Simulation summary

the zirconium cobalt silicide ZrCoSi (#186) was studied in DFT-r2SCAN, where its V/N equals 15.0 Å3/atom.

the cadmium beryllium sulfide Cd₃Be₂S₅ (#44) was studied in DFT-PBEsol, where its V/N equals 19.9 Å3/atom.

the osmium phosphide OsP₄ (#20) was studied in DFT-HSE06, where its V/N equals 15.4 Å3/atom.

Within DFT-PBEsol, delafossite ScCuO₂ (#166) ((0001) plane strained biaxially by +1.5%) is found to have a V/N of 12.9 Å3/atom. As measured, unstrained ScCuO2 (R-3m) has a volume of 12.75 Å³/atom (diffraction).

C2 Mn6 O1 (#136) was studied in DFT-r2SCAN, where its V/N equals 11.0 Å3/atom.

Within PET-OMat-S (machine-learned potential), intermetallic FeNi₂Co₂Pt₄ (#8) is found to have a V/N of 13.2 Å3/atom.

the tin silicide SnSi₅ (#156) was studied in GFN1-xTB (tight binding), where its V/N equals 23.5 Å3/atom.

Within DFT (LDA), the lithium bismuth sulfide LiBiS (#11) is found to have a V/N of 23.1 Å3/atom.

the calcium palladium oxide CaPd₄O₈ (#166) ((0001) plane strained biaxially by +1.5%) was studied in MACE-MPA-0 (machine-learned potential), where its V/N equals 14.6 Å3/atom.

the nickel tin antimonide Ni₃Sn₂Sb (#63) was studied in BEEF-vdW, where its V/N equals 17.8 Å3/atom.

the lead tin titanium oxide Pb₃SnTi₂O₉ (#123) (at 1.5 GPa) was studied in DFT-PBEsol, where its V/N equals 12.4 Å3/atom.

Within DFT-r2SCAN, intermetallic Hf₂Pd₃Ag (#99) is found to have a V/N of 17.1 Å3/atom.

Within rVV10, C12H8O2S (C2/c) is found to have a V/N of 10.3 Å3/atom. When C12H8O2S (C2/c) is measured, the volume is 10.61 Å³/atom (173 K, diffraction).

Ca3In2O6 (I4/mmm) (at 12 GPa) was studied in DFT-PBEsol, where its V/N equals 13.2 Å3/atom.

Within DFT (LDA), the strontium oxide SrO₂ (#139) (at 3 GPa) is found to have a V/N of 12.7 Å3/atom. Experimentally, SrO2 (I4/mmm) at ambient pressure has a volume of 13.76 Å³/atom (diffraction).

the mercury beryllium sulfide Hg₃Be₂S₅ (#160) was studied in DFT-r2SCAN, where its V/N equals 21.0 Å3/atom.

intermetallic ScCd₂Zn (#225) was studied in PET-MAD-S 1.6 (machine-learned potential), where its V/N equals 19.0 Å3/atom.

intermetallic Hf₅Ir₄Pd (#123) was studied in DFT-r2SCAN, where its V/N equals 17.3 Å3/atom.

Within GFN1-xTB (tight binding), Pb3HgSe4 (P4/mmm) is found to have a V/N of 25.4 Å3/atom.

Within DFT-r2SCAN, Ge1 O8 Zr3 (#121) (at 4.5 GPa) is found to have a V/N of 10.8 Å3/atom. Experiment gives Ge1 O8 Zr3 (I-42m) at ambient pressure a volume of 10.91 Å³/atom (diffraction).

Mn₂AlB₂ MAB phase ((100) plane strained biaxially by -1.2%) was studied in HISS (remark: doubtful), where its V/N equals 8.8 Å3/atom. In experiments on unstrained Mn2AlB2 (Cmmm), the volume is 9.35 Å³/atom (diffraction).

Within DFT-PBEsol, Fe9Mo3Co2 (Amm2) (at 10 GPa) is found to have a V/N of 11.3 Å3/atom.

Within r2SCAN+rVV10+SOC, F7 P1 Sn1 (#2) is found to have a V/N of 12.2 Å3/atom.

Within DFT-PBEsol, intermetallic Cd₅Cu (#47) is found to have a V/N of 19.2 Å3/atom.